Simulation summary

formula  space group  experimental value  functional  volume per atom [A^3/atom]
Mg2TeSe  I-42d  -  HSE06+D3  28.4
KPd2Se3  P-3m1  -  DFT-r2SCAN  25.8
2H-WS2  P63/mmc  volume 17.68 Å³/atom (diffraction)  r²SCAN+rVV10  18.3
chalcopyrite LiAlTe2  -  -  r²SCAN+rVV10  29.8
ZnIn17Al18P36  Pm  -  r²SCANh  22.7
GdB2  P6/mmm  -  DFT-r2SCAN  12.4
Lu2Ge2O7  C2/m  Lu2Ge2O7 (P41212): volume 12.57 Å³/atom (diffraction)  DFT-r2SCAN  13.7
CdIn16Ge7Te32  I-4  -  HSEsol  35.1
Hf3GeO8  I-42m  -  r²SCAN+rVV10  10.7
B33 ZrNi  -  volume 16.65 Å³/atom (diffraction)  r²SCAN+rVV10  16.4
Cu2VO3(PO4)  P-1  -  r²SCAN+U+rVV10  11.9
CdAu2SnSe4  I-42m  -  r²SCAN+rVV10  27.2
Li2LaCu4  I4/mmm  -  DFT-r2SCAN  16.0
RbSnIO6  P6322  -  DFT-r2SCAN  17.1
Ba3Ge2N2  P21/m  volume 25.83 Å³/atom (diffraction)  DFT-r2SCAN  26.0
Sr16Cu7FeO28  P1  -  r²SCAN+U  13.9